| formula | space group | case | lab value | method | remark | result |
|---|---|---|---|---|---|---|
| NbW₃S₈ | No. 187 | at 0.5 GPa | - | GFN1-xTB (tight binding) | - | computed band gap 0.00 eV |
| NaCl-type ScS | - | +1.5% biaxial strain in the (110) plane | unstrained ScS (Fm-3m): volume = 17.23 Å³/atom (diffraction) | PBEsol | - | volume 17.4 Å³ per atom |
| PtCu | No. 156 | +1.5% biaxial strain in the (0001) plane | - | LDA | - | computed band gap 0.00 eV |
| GeSi₂N₄ | No. 6 | -3% uniaxial strain along [100] | - | PBEsol | - | electron effective mass 0.43 electron masses |
| Pd₃As | No. 82 | +2% biaxial strain in the (001) plane | - | PBEsol | - | volume 15.1 Å³ per atom |
| CoBr₂ | - | atomically thin sheet, +3% biaxial strain in its plane | - | PBE | - | largest spin moment on one atom 2.408 μB |
| ZrPbGeSiO8 | P2 | - | - | PBEsol | - | density 6.843 g/cm³; mean distance to the nearest neighbour 1.886 Å; lattice constant a 4.533 Å; lattice constant b 5.610 Å; lattice constant c 5.031 Å; β of the conventional cell 90.82 ° |
| In₃GaSe₄ | No. 8 | +3.6% uniaxial strain along [010] | - | PET-OMat-S+D3(BJ) (machine-learned potential) | - | energy relative to the unstrained cell 6.017 meV/atom; uniaxial stress, positive in tension 1.862 GPa |
| PbMgSe₂ | No. 166 | at 1 GPa | - | PBEsol | - | computed smallest direct gap 0.818 eV |
| RuCoPtNi | No. 47 | - | - | PBEsol | not the ground state | density 13.90 g/cm³; mean distance to the nearest neighbour 2.559 Å; lattice constant a 3.541 Å; lattice constant b 3.694 Å; lattice constant c 3.778 Å; mean distance from the Ru site to its 12 nearest neighbours 2.596 Å |
| 6H-SiC | No. 186 | -1.2% biaxial strain in the (11-20) plane | unstrained SiC (6H, P63mc): hole mass = 1 m_e | PBEsol | - | hole mass (harmonic mean over directions) 0.582 m_e; energy relative to the unstrained cell 5.157 meV/atom; mean in-plane stress, positive in tension -6.742 GPa |
| rocksalt BaSe | No. 225 | +1.5% biaxial strain in the (001) plane | unstrained BaSe (Fm-3m): volume = 35.94 Å³/atom (diffraction) | PBEsol | - | volume 36.5 Å³ per atom |
| RbPF₆ | No. 148 | - | - | GW (G0W0@PBE) | - | computed band gap 12.20 eV |
| GeSi3 | P-4m2 | - | - | GFN1-xTB (tight binding) | - | shear modulus (Hill average) 42.77 GPa; Young's modulus (Hill average) 109.1 GPa; elastic constant C11 144.3 GPa; elastic constant C12 38.37 GPa; elastic constant C13 60.13 GPa; elastic constant C33 123.2 GPa |
| HfNbO₄ | No. 31 | - | - | r2SCAN | - | density of states within about 0.4 eV of the Fermi level 0.474 states/eV per atom |
| PbCdSSe | No. 25 | - | - | HSEsol | - | computed smallest direct gap 1.856 eV |
| defect chalcopyrite ZnIn₂Se₄ | - | -1% biaxial strain in the (001) plane | unstrained ZnIn2Se4 (I-4): volume = 26.60 Å³/atom (diffraction) | PBEsol | - | volume 26.8 Å³ per atom |
| LaGaO3 | Imma | +1.5% biaxial strain in the (010) plane | - | PET-MAD-S 1.6 (machine-learned potential) | - | energy relative to the unstrained cell 5.190 meV/atom; mean in-plane stress, positive in tension 4.605 GPa |
| zincblende AgCl | - | - | AgCl (Fm-3m): smallest direct gap = 5.1 eV (roughly, at an unstated temperature, from the absorption edge) | rSCAN | - | computed smallest direct gap 1.583 eV |
| WMo | No. 65 | +1.6% biaxial strain in the (100) plane | - | r2SCAN | - | volume 16.2 Å³ per atom |
| EuLaZn₅Sn | No. 63 | - | - | PBE+U | - | largest spin moment on one atom 6.740 μB |
| Mn | No. 229 | - | Mn (I-43m): volume = 12.20 Å³/atom (diffraction) | PBE | not the ground state | volume 10.9 Å³ per atom |
| CuAu-ordered GaAlN2 | P-4m2 | -1.5% biaxial strain in the (110) plane, other dimensions held | - | HSE06@PBE | - | computed smallest direct gap 4.188 eV |
| MnOTe | No. 44 | -2% biaxial strain in the (001) plane | - | PBEsol | - | computed band gap 0.00 eV |